{"formula": "Pb4Te2SeS", "sg": "Cm", "xc": "DFT-PBEsol", "ρ_calc [g/cm^3]": 8.442, "mean NN distance [angstrom]": 2.967, "length of lattice vector a [angstrom]": 10.96, "unit-cell edge length b [angstrom]": 7.606, "c-axis lattice parameter [angstrom]": 7.799, "lattice angle β of the conventional cell [deg]": 133.7}
{"formula": "In2MnO4", "sg": "Fd-3m", "xc": "DFT-PBEsol", "ρ_calc [g/cm^3]": 6.324, "mean NN distance [angstrom]": 2.100, "length of lattice vector a [angstrom]": 9.013, "mean distance between the indium site and the 6 closest atoms [angstrom]": 2.191, "experimental value": "a = 9.007 Å (powder)"}
{"formula": "Ge5SnN8", "sg": "R-3m", "xc": "DFT-PBEsol", "ρ_calc [g/cm^3]": 6.683, "mean NN distance [angstrom]": 1.949, "length of lattice vector a [angstrom]": 5.915, "c-axis lattice parameter [angstrom]": 14.61, "mean distance between the tin site and the 6 closest atoms [angstrom]": 2.107}
{"formula": "CoRu", "sg": "R-3m", "xc": "DFT-PBEsol", "remark": "not the ground state", "ρ_calc [g/cm^3]": 11.16, "mean NN distance [angstrom]": 2.545, "length of lattice vector a [angstrom]": 2.581, "c-axis lattice parameter [angstrom]": 12.38, "d_min(Ru–any atom) [angstrom]": 2.545}
{"formula": "Sn2GeSe3", "sg": "P-3m1", "xc": "DFT-PBEsol", "ρ_calc [g/cm^3]": 6.148, "mean NN distance [angstrom]": 2.887, "length of lattice vector a [angstrom]": 4.105, "c-axis lattice parameter [angstrom]": 10.12, "mean distance between the selenium site and the 6 closest atoms [angstrom]": 2.911}
{"formula": "PbGeCO", "sg": "P3m1", "xc": "rev-vdW-DF2", "ρ_calc [g/cm^3]": 7.840, "mean NN distance [angstrom]": 2.064, "length of lattice vector a [angstrom]": 3.330, "c-axis lattice parameter [angstrom]": 6.789, "mean distance between the germanium site and the 4 closest atoms [angstrom]": 1.961}
{"formula": "ZrSi3C2Ge2", "sg": "P3m1", "xc": "rev-vdW-DF2", "ρ_calc [g/cm^3]": 4.708, "mean NN distance [angstrom]": 2.174, "length of lattice vector a [angstrom]": 3.103, "c-axis lattice parameter [angstrom]": 29.17, "average Zr-site bond length (first coordination sphere) [angstrom]": 2.917}
{"formula": "Ti2GaCuS6", "sg": "P4/mmm", "xc": "DFT-PBE", "ρ_calc [g/cm^3]": 3.339, "mean NN distance [angstrom]": 2.535, "length of lattice vector a [angstrom]": 4.726, "c-axis lattice parameter [angstrom]": 9.381, "mean distance between the sulfur site and the 2 closest atoms [angstrom]": 2.363}
{"formula": "PtPdSi2", "sg": "Pmc21", "xc": "DFT-PBE", "ρ_calc [g/cm^3]": 9.758, "mean NN distance [angstrom]": 2.447}
{"formula": "NbSiO4", "sg": "Cmmm", "xc": "DFT-PBE", "ρ_calc [g/cm^3]": 5.181, "mean NN distance [angstrom]": 1.840, "length of lattice vector a [angstrom]": 6.472, "unit-cell edge length b [angstrom]": 6.579, "c-axis lattice parameter [angstrom]": 2.785, "mean distance between the silicon site and the 6 closest atoms [angstrom]": 1.812}
{"formula": "Hg2LaMg", "sg": "Fm-3m", "case": "uniaxial strain ε = +2% along [110]", "xc": "DFT-PBE", "ρ_calc [g/cm^3]": 9.020, "mean NN distance [angstrom]": 3.197, "minimum first-shell distance around La [angstrom]": 3.223, "maximum distance from La to its first-shell neighbors [angstrom]": 3.241, "mean ε_trans [%]": -0.635}
{"formula": "ReSnTe4", "sg": "P-6m2", "xc": "rev-vdW-DF2", "ρ_calc [g/cm^3]": 7.936, "mean NN distance [angstrom]": 2.892, "length of lattice vector a [angstrom]": 3.710, "c-axis lattice parameter [angstrom]": 14.31, "mean distance between the tin site and the 6 closest atoms [angstrom]": 3.068}
{"formula": "ZrSi3O8", "sg": "C2", "xc": "DFT-PBEsol", "ρ_calc [g/cm^3]": 2.334, "mean NN distance [angstrom]": 1.649, "length of lattice vector a [angstrom]": 7.497, "unit-cell edge length b [angstrom]": 7.619, "c-axis lattice parameter [angstrom]": 7.559, "lattice angle β of the conventional cell [deg]": 90.03}
{"formula": "AlGaInSb3", "sg": "Cm", "xc": "DFT-PBE", "ρ_calc [g/cm^3]": 4.967, "mean NN distance [angstrom]": 2.721, "length of lattice vector a [angstrom]": 16.70, "unit-cell edge length b [angstrom]": 4.484, "c-axis lattice parameter [angstrom]": 10.71, "lattice angle β of the conventional cell [deg]": 105.8}
{"formula": "NiMnB2P2", "sg": "Pm", "xc": "DFT-PBEsol", "ρ_calc [g/cm^3]": 5.160, "mean NN distance [angstrom]": 2.007, "length of lattice vector a [angstrom]": 4.489, "unit-cell edge length b [angstrom]": 3.007, "c-axis lattice parameter [angstrom]": 4.971, "lattice angle β of the conventional cell [deg]": 109.0}
{"formula": "MoAlN2", "sg": "P4/mmm", "xc": "DFT-PBEsol", "ρ_calc [g/cm^3]": 6.687, "mean NN distance [angstrom]": 2.079, "length of lattice vector a [angstrom]": 2.940, "c-axis lattice parameter [angstrom]": 4.336, "mean distance between the aluminum site and the 6 closest atoms [angstrom]": 2.109}
{"formula": "TiGe", "sg": "R-3m", "xc": "DFT-PBEsol", "ρ_calc [g/cm^3]": 6.332, "mean NN distance [angstrom]": 2.723, "length of lattice vector a [angstrom]": 2.922, "c-axis lattice parameter [angstrom]": 12.82, "mean distance between the germanium site and the 12 closest atoms [angstrom]": 2.822, "experimental value": "TiGe (orthorhombic, Pmm2): density = 5.86 g/cm³"}
{"formula": "Pt2CeSi2", "sg": "P4/nmm", "xc": "DFT-PBE", "ρ_calc [g/cm^3]": 10.93, "mean NN distance [angstrom]": 2.601, "length of lattice vector a [angstrom]": 4.257, "c-axis lattice parameter [angstrom]": 9.830, "mean distance between the cerium site and the 16 closest atoms [angstrom]": 3.248, "experimental value": "a = 4.25, c = 9.8 Å (powder)"}
{"formula": "Hg4S2SeTe", "sg": "P3m1", "xc": "DFT-PBEsol", "ρ_calc [g/cm^3]": 7.798, "mean NN distance [angstrom]": 2.595, "length of lattice vector a [angstrom]": 4.313, "c-axis lattice parameter [angstrom]": 14.18, "mean distance between the mercury site and the 4 closest atoms [angstrom]": 2.652}
{"formula": "Ga3NPAs", "sg": "P3m1", "xc": "DFT-r2SCAN", "ρ_calc [g/cm^3]": 5.060, "mean NN distance [angstrom]": 2.184, "length of lattice vector a [angstrom]": 3.700, "c-axis lattice parameter [angstrom]": 9.107, "average Ga-site bond length (first coordination sphere) [angstrom]": 2.264}
{"formula": "ordered In0.75Sc0.25N", "sg": "Pm", "xc": "DFT-PBEsol", "ρ_calc [g/cm^3]": 6.111, "mean NN distance [angstrom]": 2.122, "length of lattice vector a [angstrom]": 5.625, "unit-cell edge length b [angstrom]": 3.530, "c-axis lattice parameter [angstrom]": 6.096, "lattice angle β of the conventional cell [deg]": 90.03}
{"formula": "ZrHf2CAs", "sg": "R3m", "xc": "DFT-r2SCAN", "ρ_calc [g/cm^3]": 10.01, "mean NN distance [angstrom]": 2.459, "length of lattice vector a [angstrom]": 3.420, "c-axis lattice parameter [angstrom]": 26.30, "mean distance between the arsenic site and the 6 closest atoms [angstrom]": 2.695}
{"formula": "AuLi3Cl4", "sg": "I4/mmm", "xc": "DFT-PBE", "ρ_calc [g/cm^3]": 3.887, "mean NN distance [angstrom]": 2.577, "length of lattice vector a [angstrom]": 5.186, "c-axis lattice parameter [angstrom]": 11.43, "mean distance between the lithium site and the 6 closest atoms [angstrom]": 2.654}
{"formula": "NbYBa2O6", "sg": "P4/mmm", "case": "P4/mmm atomic arrangement with 67% mixed pairs", "xc": "DFT-PBE", "ρ_calc [g/cm^3]": 5.906, "mean NN distance [angstrom]": 2.232, "experimental value": "NbYBa2O6 (Fm-3m): density = 6.11 g/cm³"}